DFT results

Within r2SCAN+rVV10, PdTeS (P3m1, #156) is found to have a formation energy per atom of -0.29 eV atom⁻¹.
Sr2CoMnSi2O10 (P-1) was studied in r2SCAN, where its density equals 4.54 g/cm^3, its energy relative to competing phases equals 53 meV/atom and its cohesive energy per atom equals 5.66 eV atom⁻¹.
the intermetallic Nb7Pd4Pt12Au4 (001) surface (Cm, #8) was studied in RPBE (remark: on the Pd2Au side of (001), next to Au and Pd), where its DFT-RPBE energy of side-by-side H2O dissociation products equals 0.86 eV.
ZnBe4Se5 (zinc beryllium selenide) (P21, #4) was studied in G0W0 with the Wannier-Mott model (from r2SCAN) (remark: with the binding by the Wannier-Mott model), where its lowest direct exciton energy (G0W0+BSE) equals 4.84 eV.
Within the study of adsorption in HSE06 (starting from r2SCAN+rVV10's structures), the AgZn3Pd(PO4)3 (110) surface (C2/c, #15) (slab: large) is found to have an E_ads of CO (HSE06) of -0.81 eV.
the Ni4B2P (100) surface (Pnma, #62) was studied in the study of adsorption in HSE06+D4 (starting from r2SCAN's structures), where its Cl* adsorption energy ΔE_ads (hybrid DFT, HSE06+D4) equals -2.28 eV, its energy of adsorption of OH from the D4-corrected HSE06 hybrid functional equals -0.90 eV and its chlorine adsorption energy minus OH adsorption energy from HSE06 with the D4 dispersion correction equals -1.38 eV.
Within r2SCAN+rVV10, zinc-blende mercury selenide (F-43m, #216) is found to have a shear modulus G of 12 GPa and an elastic modulus (E) of 35 GPa. Experiment gives HgSe (F-43m) a shear modulus of 14.8 GPa (isotropic average of measured elastic constants).
indium monotelluride (P-6m2, #187) was studied in r2SCAN+rVV10, where its cell volume per atom equals 35.8 Å³ per atom. Measurements on InTe (Fm-3m) find a volume of 29.22 Å³/atom (diffraction).